First-principles data

compound  symmetry  functional  volume [Å³ per atom]  experiment
Ni2RhO4  Imma  DFT-r2SCAN  10.2  -
HfNiO4  P2/c, #13  DFT-r2SCAN  9.9  -
Co4IrPt4  Cmcm, #63  DFT-r2SCAN  13.5  -
Hg2SiSe4  I-4  DFT-r2SCAN  26.6  -
N9Ti8  C2/m, #12  DFT-r2SCAN  9.8  -
GaPtZr  P-62m, #189  DFT-r2SCAN  17.6  -
aluminum  P-3m1, #164  DFT-r2SCAN  16.6  Al (Fm-3m): volume = 16.60 Å³/atom (diffraction)
Hf4Sc18Zn41  P1, #1  DFT-r2SCAN  17.2  -
Ag6S9SnTi2  R3, #146  DFT-r2SCAN  20.5  -
La5Si4  P4_12_12, #92  DFT-PBEsol  26.9  volume = 27.78 Å³/atom (diffraction)
Cl2F4Sr3  I4/mmm, #139  r2SCAN+rVV10  18.3  -
Ge2Rh2Sm  P4/nmm, #129  DFT-r2SCAN  17.9  -
InS2  C2/m, #12  optB86b-vdW  21.8  -
AsCa  P-62m, #189  r2SCANh  26.4  volume = 26.39 Å³/atom (diffraction)
O6P2V  C2/c, #15  r2SCAN+U  12.3  -
ScV5O14  P4/n  r2SCAN+U  13.7  -
TaPd  P4/nmm  DFT-r2SCAN  16.4  -
Al4BiTi6  P4/nmm, #129  DFT-r2SCAN  17.2  -
CNb2Se2  P-3m1, #164  r2SCAN+rVV10  17.4  -
MgTi2CN2  P-3m1  DFT-r2SCAN  9.9  -
Cu2HgSe2SiTe2  C2, #5  r2SCAN+rVV10  24.8  -
Ag2TiS3  P31m  r2SCAN+rVV10  19.6  -
AsB3P2  P3m1, #156  r2SCAN+rVV10  12.3  -
neodymium hydroxide  P6_3/m, #176  r2SCAN+rVV10  9.4  -